First-principles data

## B2 HfCo in Pm-3m
DFT (LDA) results
remark: not the ground state
volume: 14.6 Å3/atom
observed: volume 15.84 Å³/atom (diffraction)